Calculated properties

## In2NP in P3m1, neutral vacant nitrogen site, 36 atoms per supercell
PBEsol results
DOS within ~0.4 eV of E_F: 0.174 states/eV per atom

## pyrite-type PtBi2 in Pa-3, (001) surface plane, 6.7 Å thick layer
RPBE results
DOS within ~0.2 eV of E_F: 0.306 states/eV per atom

## Sn8Sb4Br3Cl in R-3m
SCAN results
remark: doubtful: it includes the strain energy of another functional's geometry
Sn2SbCl–Sn2SbBr mixing energy (R-3m endmembers as reference): 1.905 meV/atom

## FePd in R-3m, (11-20) surface plane, 9.5 Å thick layer
revPBE results
magnetic moment per atom: 1.7 μB per atom

## W2GeSiO8 in Pmmm, neutral vacant tungsten site (site 2 of 2), 36-atom supercell, elemental reference states
PBE results
formation energy: -0.4 eV

## CuInS2 in Ama2
PBEsol results
cell volume per atom: 21 A^3/atom
experiment: CuInS2 (I-42d): volume 21.20 Å³/atom (diffraction)

## HfSiS in P4/nmm, neutral vacant sulfur site, (001)-oriented, in-plane biaxial strain of -1%, supercell size 24 atoms
PBEsol results
average outward breathing displacement of the defect's nearest neighbours: -0.020 Å
largest displacement of a host atom: 0.052 Å

## fluorite-type CoSi2 in Fm-3m, neutral vacant silicon site, 24 atoms per supercell
PBE results
DOS within ~0.4 eV of E_F: 0.452 states/eV per atom